Compound & Symmetry & Theory & Result & lab value \\
\hline
CsMnCl3 & R-3m & DFT (r2SCAN) & maximum local magnetic moment 4.42 μ_B; magnetization 0.00 T; FM stabilisation energy against the most favourable competing order -40 meV per magnetic atom & - \\
VF$_2$ & No. 18 & r2SCAN+U+rVV10 & volume 12.1 Å^3/atom & VF2 (P42/mnm): volume = 12.44 Å³/atom (diffraction) \\